Simulation summary

When LiSrLaHf3O9 (P3m1) is calculated with GGA-PBE, the crystal density is 7.175 g/cm^3, the average nearest-neighbor distance is 2.107 angstrom, the length of lattice vector a is 5.804 angstrom, the cell length c is 7.243 angstrom and the avg. NN distance at the Hf site (6 neighbors) is 2.075 angstrom.
When CrS2 (Fd-3m) (-3% biaxial strain in the (001) plane) is calculated with GGA-PBEsol, the crystal density is 3.972 g/cm^3, the average nearest-neighbor distance is 2.300 angstrom, the minimum first-shell distance around S is 2.300 angstrom, the longest S–X distance (X = first-shell neighbor) is 2.324 angstrom and the relative change in the (001) interplanar spacing is 2.661 %.
We ran GGA-PBEsol on CsCl (P63/mmc) and found that its crystal density is 2.777 g/cm^3, its average nearest-neighbor distance is 3.366 angstrom, its length of lattice vector a is 5.830 angstrom, its cell length c is 6.839 angstrom and its minimum distance from Cs to any other atom is 3.366 angstrom. In the lab, CsCl (Pm-3m) shows a density of 3.988 g/cm³ (single crystal, 298 K).
We ran GGA-PBE on InSn3 (Pm-3m) and found that its crystal density is 6.995 g/cm^3, its average nearest-neighbor distance is 3.406 angstrom, its length of lattice vector a is 4.817 angstrom and its avg. NN distance at the Sn site (12 neighbors) is 3.406 angstrom.
When Al6PAs5 (P3m1) is calculated with GGA-PBE, the crystal density is 3.403 g/cm^3, the average nearest-neighbor distance is 2.454 angstrom, the length of lattice vector a is 4.017 angstrom, the cell length c is 19.81 angstrom and the avg. NN distance at the Al site (4 neighbors) is 2.466 angstrom.
We ran GGA-PBEsol on TaNb2C3 (I4/mmm) and found that its crystal density is 10.14 g/cm^3, its average nearest-neighbor distance is 2.211 angstrom, its length of lattice vector a is 3.143 angstrom, its cell length c is 13.35 angstrom and its avg. NN distance at the C site (6 neighbors) is 2.224 angstrom.
We ran GGA-PBE on NiIrRuSi6 (P3m1) and found that its crystal density is 6.498 g/cm^3, its average nearest-neighbor distance is 2.408 angstrom, its length of lattice vector a is 3.948 angstrom, its cell length c is 9.851 angstrom and its avg. NN distance at the Ir site (8 neighbors) is 2.465 angstrom.
We ran GGA-PBE on HgCd2Te3 (C2221) and found that its crystal density is 6.137 g/cm^3, its average nearest-neighbor distance is 2.869 angstrom, its length of lattice vector a is 6.628 angstrom, its b lattice parameter is 19.89 angstrom and its cell length c is 6.634 angstrom.
We ran r²SCAN on PdSr (Cmcm) and found that its crystal density is 5.911 g/cm^3, its average nearest-neighbor distance is 2.981 angstrom, its length of lattice vector a is 4.248 angstrom, its b lattice parameter is 11.34 angstrom, its cell length c is 4.527 angstrom and its avg. NN distance at the Pd site (9 neighbors) is 3.113 angstrom. When PdSr (Cmcm) is measured, a = 4.19, b = 11.31, c = 4.52 Å (on the paper's own axes).
We ran LDA on MgMn2O4 (Fd-3m) and found that its crystal density is 4.976 g/cm^3, its average nearest-neighbor distance is 1.920 angstrom, its length of lattice vector a is 8.088 angstrom and its avg. NN distance at the O site (4 neighbors) is 1.928 angstrom.
We ran GGA-PBEsol on Pd (Fd-3m) and found that its crystal density is 11.50 g/cm^3, its average nearest-neighbor distance is 2.681 angstrom, its length of lattice vector a is 7.171 angstrom and its average first-shell bond length around the Pd site is 2.804 angstrom. Experiment gives Pd (cubic, Fm-3m) a density of 12 g/cm³ (293 K).
We ran GGA-PBE on Zn3Cu2MgO6 (R3) and found that its crystal density is 5.020 g/cm^3, its average nearest-neighbor distance is 1.982 angstrom, its length of lattice vector a is 5.647 angstrom, its cell length c is 15.93 angstrom and its avg. NN distance at the Cu site (4 neighbors) is 1.995 angstrom.
We ran r²SCAN on Hg3Zn2S3Se2 (Cm) and found that its crystal density is 6.682 g/cm^3, its average nearest-neighbor distance is 2.425 angstrom, its length of lattice vector a is 13.64 angstrom, its b lattice parameter is 4.093 angstrom, its cell length c is 10.06 angstrom and its interaxial angle β in the conventional cell is 119.2 degrees.
We ran GGA-PBE on Ge2BiSbTe5 (P1) (ordered, space group P1, 33% unlike pairs) and found that its crystal density is 6.263 g/cm^3, its average nearest-neighbor distance is 2.865 angstrom, its length of lattice vector a is 7.530 angstrom, its b lattice parameter is 7.698 angstrom and its cell length c is 11.44 angstrom.
When GaAuSe2 (I-42m) is calculated with GGA-PBE, the crystal density is 7.173 g/cm^3, the average nearest-neighbor distance is 2.561 angstrom, the length of lattice vector a is 7.021 angstrom, the cell length c is 7.977 angstrom and the average first-shell bond length around the Au site is 3.090 angstrom.
When SiGe (P63/mmc) is calculated with GGA-PBEsol, the crystal density is 4.742 g/cm^3, the average nearest-neighbor distance is 2.605 angstrom, the length of lattice vector a is 3.760 angstrom, the cell length c is 5.761 angstrom and the minimum distance from Si to any other atom is 2.605 angstrom.
We ran GGA-PBE on AlGaCu2S4 (I-4) and found that its crystal density is 3.861 g/cm^3, its average nearest-neighbor distance is 2.296 angstrom, its length of lattice vector a is 5.349 angstrom, its cell length c is 10.58 angstrom and its avg. NN distance at the S site (4 neighbors) is 2.308 angstrom.
When GeSb (Fm-3m) is calculated with GGA-PBEsol, the crystal density is 6.884 g/cm^3, the average nearest-neighbor distance is 2.862 angstrom, the length of lattice vector a is 5.724 angstrom and the avg. NN distance at the Ge site (6 neighbors) is 2.862 angstrom.
We ran GGA-PBE on fcc Ti and found that its crystal density is 4.583 g/cm^3, its average nearest-neighbor distance is 2.905 angstrom, its length of lattice vector a is 4.109 angstrom and its avg. NN distance at the Ti site (12 neighbors) is 2.905 angstrom. Experimentally, Ti (P63/mmc) has a density of 4.5 g/cm³ (wire). Experimentally, Ti (fcc, Fm-3m) has a = 4.02 Å (film, nanostructure, nanocrystalline, initial growth stage, ion-beam sputtered).
We ran GGA-PBEsol on V2NiO6 (C2/m) and found that its crystal density is 3.864 g/cm^3, its average nearest-neighbor distance is 1.723 angstrom, its length of lattice vector a is 9.601 angstrom, its b lattice parameter is 3.241 angstrom, its cell length c is 7.090 angstrom and its interaxial angle β in the conventional cell is 91.89 degrees.
We ran GGA-PBEsol on Au7LiO4 (C2/m) and found that its crystal density is 12.18 g/cm^3, its average nearest-neighbor distance is 1.973 angstrom, its length of lattice vector a is 6.426 angstrom, its b lattice parameter is 6.624 angstrom, its cell length c is 9.292 angstrom and its interaxial angle β in the conventional cell is 92.28 degrees.
When Zr3TiO8 (C222) is calculated with GGA-PBE, the crystal density is 4.496 g/cm^3, the average nearest-neighbor distance is 2.025 angstrom, the length of lattice vector a is 5.610 angstrom, the b lattice parameter is 10.54 angstrom, the cell length c is 5.618 angstrom and the avg. NN distance at the Ti site (6 neighbors) is 1.997 angstrom.
When Al2Cu (I4/mmm) is calculated with GGA-PBEsol, the crystal density is 4.558 g/cm^3, the average nearest-neighbor distance is 2.602 angstrom, the length of lattice vector a is 2.772 angstrom, the cell length c is 11.14 angstrom and the avg. NN distance at the Cu site (14 neighbors) is 2.830 angstrom. Measurements on Al2Cu (I4/mmm) find a = 4.04, c = 5.8 Å (θ', tetragonal, precipitate in Al-Li alloys). Measurements on Al2Cu (θ, I4/mcm) find a density of 4.36 g/cm³.
We ran GGA-PBEsol on Sn3SiGe4 (P-43m) (biaxial ε∥ = +2.4%, (001) plane) and found that its crystal density is 5.151 g/cm^3, its average nearest-neighbor distance is 2.540 angstrom, its minimum first-shell distance around Si is 2.472 angstrom, its longest Si–X distance (X = first-shell neighbor) is 2.472 angstrom and its relative change in the (001) interplanar spacing is -2.175 %.
When SnPbSe3 (R3m) is calculated with rev-vdW-DF2, the crystal density is 6.860 g/cm^3, the average nearest-neighbor distance is 2.815 angstrom, the length of lattice vector a is 4.038 angstrom, the cell length c is 28.94 angstrom and the average first-shell bond length around the Se site is 2.954 angstrom.
When GaAlNAs (R3m) is calculated with r²SCAN, the crystal density is 4.647 g/cm^3, the average nearest-neighbor distance is 2.058 angstrom, the length of lattice vector a is 3.591 angstrom, the cell length c is 17.82 angstrom and the avg. NN distance at the N site (4 neighbors) is 2.080 angstrom.
When ZnPdAu3Co3 (P4mm) is calculated with GGA-PBEsol, the crystal density is 14.06 g/cm^3, the average nearest-neighbor distance is 2.648 angstrom, the length of lattice vector a is 2.747 angstrom and the avg. NN distance at the Au site (12 neighbors) is 2.713 angstrom.
We ran GGA-PBEsol on Ga3Al2P3Bi2 (R3m) and found that its crystal density is 5.254 g/cm^3, its average nearest-neighbor distance is 2.435 angstrom, its length of lattice vector a is 4.080 angstrom, its cell length c is 50.90 angstrom and its avg. NN distance at the P site (4 neighbors) is 2.430 angstrom.
We ran GGA-PBEsol on NaTl-type LiCd (Fd-3m) and found that its crystal density is 5.527 g/cm^3, its average nearest-neighbor distance is 2.856 angstrom, its length of lattice vector a is 6.595 angstrom and its avg. NN distance at the Cd site (8 neighbors) is 2.856 angstrom. Measurements on it find a = 6.701 Å (NaTl type (B32)).
When ZnCl2 (R-3m) is calculated with rVV10, the crystal density is 3.489 g/cm^3, the average nearest-neighbor distance is 2.497 angstrom, the length of lattice vector a is 3.602 angstrom, the cell length c is 17.32 angstrom and the avg. NN distance at the Zn site (6 neighbors) is 2.497 angstrom. Measurements on ZnCl2 (phase not stated) find a density of 2.91 g/cm³.
When cubic SrHfO3 (Pm-3m) is calculated with GGA-PBE, the crystal density is 7.265 g/cm^3, the average nearest-neighbor distance is 2.250 angstrom, the length of lattice vector a is 4.156 angstrom and the avg. NN distance at the Hf site (6 neighbors) is 2.078 angstrom. When it is measured, a = 4.08 Å (E2_1 (perovskite type), listed as cubic, diffraction). When SrHfO3 (perovskite) is measured, the density is 7.74 g/cm³ (from unit-cell volume).
When W2GeSiTe8 (Pmmm) is calculated with r²SCAN, the crystal density is 7.190 g/cm^3, the average nearest-neighbor distance is 2.693 angstrom, the length of lattice vector a is 4.153 angstrom, the b lattice parameter is 9.059 angstrom, the cell length c is 9.143 angstrom and the avg. NN distance at the W site (6 neighbors) is 2.714 angstrom.